Formula & Symmetry & System & Theory & Result & experimental value \\
\hline
Al3Si4Sb3 & Pm & - & r2SCAN+rVV10 & net spin moment 0.00 μ_B/atom & - \\
monoclinic scandium chromium molybdenum nitride Sc₂CrMoN₅ & C2/m & - & r²SCAN & ΔEf -1.21 eV atom⁻¹ & - \\
triclinic WAu₂SiTe₅ & P-1 & - & r2SCAN+rVV10 & atomic volume 27.9 Å^3/atom & - \\
trigonal aluminum hafnium selenide Al₂HfSe₅ & P3m1 & - & r2SCAN+rVV10 & theoretical density 5.45 g/cm^3; signed distance to the hull of all other phases (positive above) 19 meV per atom; cohesive energy Ec 4.64 eV atom⁻¹ & - \\
monoclinic cerium manganese selenide Ce₂MnSe₄(2 0 -1) surface & P2₁ & - & r²SCAN & surface formation energy 0.46 J m⁻² & - \\
monoclinic Cu₄O₆SeF₂ & C2 & - & r2SCAN+U & ΔEf -0.94 eV atom⁻¹ & - \\
monoclinic V₂SrO₄Se₂ & C2/m & - & r²SCAN & net spin moment 0.00 μ_B/atom & - \\
orthorhombic nickel oxide Ni₇O₈ & Cmmm & - & r2SCAN+U & shear modulus μ 88 GPa; Young's modulus E 227 GPa & - \\
tetragonal titanium silicide Ti₃Si & I-4 & - & r²SCAN & ΔEf -0.51 eV atom⁻¹ & - \\
Au2O & Pn-3m & - & r2SCAN+U & atomic volume 17.6 Å^3/atom & - \\
rhombohedral ordered Cs₁.₅Rb₀.₅O₃ & R-3c & - & r2SCAN+rVV10 & ΔEf -1.07 eV atom⁻¹ & - \\
orthorhombic SiOI₂ & Pna2₁ & - & r²SCAN & ΔEf -1.35 eV atom⁻¹ & - \\
orthorhombic strontium cobalt phosphide SrCo₅P₃ & Cmcm & - & r²SCAN & bulk modulus 166 GPa & - \\
RuSnSi2As5 & P-1 & - & r2SCAN+rVV10 & ΔEf -0.09 eV atom⁻¹ & - \\
Ag4RuO5 & P-1 & - & r²SCAN & calculated smallest direct gap 0.45 eV & - \\
CaVN2 & R-3m & - & r²SCAN & atomic volume 10.9 Å^3/atom & - \\
tetragonal lanthanum cobalt carbide La₃CoC₃(1 0 2) surface & P4/mmm & spin polarisation off & GGA-PBEsol & surface formation energy 0.30 J m⁻² & - \\
monoclinic GeMoO₄ & Cc & - & r²SCAN & ΔEf -1.94 eV atom⁻¹ & - \\
monoclinic IrAlMgNaO₆ & C2 & - & r2SCAN+rVV10 & bulk modulus 68 GPa & - \\
monoclinic V₂SiO₆ & P2₁ & - & r2SCAN+U & ΔEf -2.63 eV atom⁻¹ & - \\
orthorhombic strontium iridium oxide Sr₂IrO₅ & Pna2₁ & - & r²SCAN & E(lowest collinear) − E(spin spiral) 2.3 meV per magnetic atom; twist rate of the spin spiral 199 ° per nm; spin-spiral period 18 Å & - \\
cubic Mn₂MoIn intermetallic & Fm-3m & - & r²SCAN & ΔEf 0.07 eV atom⁻¹ & - \\
orthorhombic cobalt nickel boride CoNi₂B₂ & Pnnm & - & r²SCAN & net spin moment 0.00 μ_B/atom & - \\
orthorhombic lithium nickel nitride LiNiN & Pmc2₁ & double counting: fixed, bands: pbesol, kelvin: 600 & PBEsol+DMFT at 600 K with a fixed double counting, paramagnetic & charge gap of the paramagnetic DMFT solution 0.0 eV; mass enhancement m*/m from DFT+DMFT 1.45; DMFT-calculated electronic heat capacity coefficient per f.u. 6.6 mJ/(mol K²); maximum persistent local magnetic moment along one axis in the paramagnetic state (DMFT) 0.23 μ_B; largest instantaneous local magnetic moment along one axis from DMFT 1.16 μ_B & - \\
W2B & I4/mcm & (112) surface & GGA-PBEsol & surface formation energy 3.73 J m⁻² & - \\
orthorhombic Ti₂SiN₄ & Cmmm & - & r²SCAN & net spin moment 0.00 μ_B/atom & - \\
Ra2HfO4 & P21/c & - & HSE06 & calculated smallest direct gap 4.67 eV; theoretical density 7.98 g/cm^3; signed distance to the hull of all other phases (positive above) 128 meV per atom & - \\
LaAs & Cmcm & - & r²SCAN & net spin moment 0.00 μ_B/atom & - \\
orthorhombic dicalcium stannate (Ca₂SnO₄) & Cmmm & spin polarisation off & r²SCAN & atomic volume 15.0 Å^3/atom & Ca2SnO4 (Pbam): volume 13.02 Å³/atom (diffraction) \\
beta-vanadia & - & - & r2SCAN+U & theoretical density 3.71 g/cm^3; signed distance to the hull of all other phases (positive above) 23 meV per atom & V2O5 (Pmmn): density 3.35 g/cm³ (298 K) \\
trigonal LiPtSn₂ intermetallic & P-3m1 & spin polarisation off & r²SCAN & calculated energy band gap 0.00 eV & - \\
monoclinic CdSrFr₂At₆ & P2₁/c & - & HSE06 & calculated smallest direct gap 2.47 eV & - \\